Relaxed structures from a DFT study of interstitial Li in RuSi (P213)

They can include metastable forms and reference structures, such as a clean host or a free molecule. Learned potentials proposed many of the starting structures, and made any amorphous part.

A periodic cell (LiRu36Si36, net moment 1 μB), relaxed in DD-RSH-CAM with forces of up to 0.13 eV/Å left:
73
Lattice="0 -4.7051 -9.4102 -9.4102 0 4.7051 -4.7051 9.4102 0" pbc="T T T"
Ru -5.261 2.937 -7.671
Si -2.79 -2.764 -7.487
Si -5.098 -4.318 -6.66
Si -5.108 0.419 -6.686
Si -5.126 5.121 -6.687
Ru -7.579 -0.581 -6.457
Ru -2.919 -0.568 -6.495
Ru -7.606 4.161 -6.515
Si -9.227 -1.993 -5.364
Ru -6.433 -2.971 -5.325
Ru -1.776 -2.918 -5.289
Ru -11.172 1.782 -5.267
Ru -6.428 1.889 -5.32
Si -4.283 -1.965 -5.127
Si -8.978 2.791 -5.114
Si -4.261 2.79 -5.1
Si -6.405 -0.179 -4.36
Si -11.352 -0.395 -4.297
Si -1.922 -0.422 -4.314
Si -11.332 4.289 -4.319
Si -6.617 4.298 -4.31
Ru -8.824 -4.1 -4.175
Ru -4.116 0.56 -4.154
Ru -8.799 0.611 -4.135
Ru -8.814 5.259 -4.137
Ru -4.14 5.271 -4.143
Li -7.84 -1.563 -3.929
Ru -10.021 -1.802 -2.969
Ru -5.304 -1.816 -2.925
Ru -9.973 2.923 -2.917
Ru -5.264 2.902 -2.901
Ru -5.279 7.602 -2.926
Si -12.163 1.943 -2.778
Si -7.464 1.95 -2.755
Si -2.793 1.956 -2.791
Si -7.472 6.634 -2.77
Si -7.422 -2.994 -2.541
Si -9.805 0.384 -1.959
Si -5.124 0.373 -1.928
Si -9.778 5.101 -1.925
Si -5.109 5.104 -1.944
Ru -7.615 -0.609 -1.751
Ru -2.937 -0.6 -1.797
Ru -12.306 4.136 -1.777
Ru -7.605 4.129 -1.775
Ru -2.903 4.156 -1.786
Ru -1.873 1.734 -0.616
Ru -11.187 1.764 -0.593
Ru -6.493 1.767 -0.569
Ru -6.481 6.478 -0.577
Ru -11.144 6.452 -0.489
Si -9.01 -1.941 -0.404
Si -8.992 2.742 -0.42
Si -4.297 2.751 -0.433
Si -8.972 7.449 -0.391
Si -4.287 7.472 -0.428
Si -6.639 -0.427 0.431
Si -11.359 4.275 0.435
Si -6.626 4.285 0.411
Si -6.667 8.975 0.392
Ru -4.155 0.543 0.555
Ru -8.834 0.554 0.575
Ru -8.799 5.259 0.589
Ru -4.122 5.281 0.554
Ru -9.993 2.898 1.77
Ru -5.255 2.911 1.759
Ru -9.956 7.604 1.805
Si -7.444 1.932 1.929
Si -7.447 6.668 1.916
Si -12.162 6.63 1.952
Si -9.828 0.365 2.76
Si -9.778 5.119 2.779
Ru -12.321 8.824 2.911

A periodic cell (LiRu36Si36, charge -1), relaxed in DD-RSH-CAM with forces of up to 0.14 eV/Å left:
73
Lattice="0 -4.7051 -9.4102 -9.4102 0 4.7051 -4.7051 9.4102 0" pbc="T T T"
Ru -5.274 2.922 -7.683
Si -2.8 -2.779 -7.488
Si -5.103 -4.336 -6.664
Si -5.125 0.4 -6.68
Si -5.127 5.112 -6.699
Ru -7.56 -0.596 -6.459
Ru -2.93 -0.587 -6.492
Ru -7.611 4.153 -6.524
Si -9.247 -1.987 -5.369
Ru -6.427 -2.991 -5.332
Ru -1.781 -2.931 -5.289
Ru -11.177 1.771 -5.263
Ru -6.424 1.904 -5.313
Si -4.285 -1.985 -5.126
Si -8.979 2.779 -5.11
Si -4.258 2.782 -5.097
Si -6.414 -0.177 -4.363
Si -11.362 -0.407 -4.291
Si -1.929 -0.433 -4.315
Si -11.337 4.279 -4.315
Si -6.615 4.279 -4.316
Ru -8.822 -4.101 -4.193
Ru -4.124 0.548 -4.152
Ru -8.813 0.594 -4.137
Ru -8.816 5.236 -4.132
Ru -4.152 5.265 -4.139
Li -7.836 -1.583 -3.937
Ru -10.033 -1.822 -2.969
Ru -5.311 -1.83 -2.933
Ru -9.979 2.911 -2.918
Ru -5.27 2.881 -2.889
Ru -5.289 7.592 -2.925
Si -12.178 1.942 -2.777
Si -7.472 1.935 -2.757
Si -2.807 1.951 -2.792
Si -7.482 6.622 -2.772
Si -7.433 -3.006 -2.539
Si -9.813 0.367 -1.959
Si -5.134 0.353 -1.928
Si -9.787 5.088 -1.921
Si -5.116 5.088 -1.945
Ru -7.622 -0.617 -1.756
Ru -2.943 -0.617 -1.793
Ru -12.304 4.136 -1.767
Ru -7.615 4.109 -1.766
Ru -2.909 4.158 -1.78
Ru -11.202 1.746 -0.605
Ru -1.895 1.726 -0.621
Ru -6.501 1.752 -0.566
Ru -6.489 6.462 -0.584
Ru -11.149 6.449 -0.487
Si -9.015 -1.951 -0.405
Si -9.009 2.722 -0.413
Si -4.301 2.733 -0.442
Si -8.976 7.432 -0.392
Si -4.295 7.458 -0.432
Si -6.646 -0.445 0.427
Si -11.368 4.273 0.439
Si -6.633 4.269 0.416
Si -6.67 8.967 0.389
Ru -8.832 0.534 0.582
Ru -4.166 0.522 0.552
Ru -8.803 5.245 0.593
Ru -4.129 5.271 0.56
Ru -10.021 2.893 1.777
Ru -5.256 2.889 1.75
Ru -9.961 7.589 1.808
Si -7.45 1.919 1.931
Si -7.447 6.652 1.918
Si -12.167 6.612 1.955
Si -9.827 0.36 2.769
Si -9.774 5.104 2.787
Ru -12.324 8.807 2.915
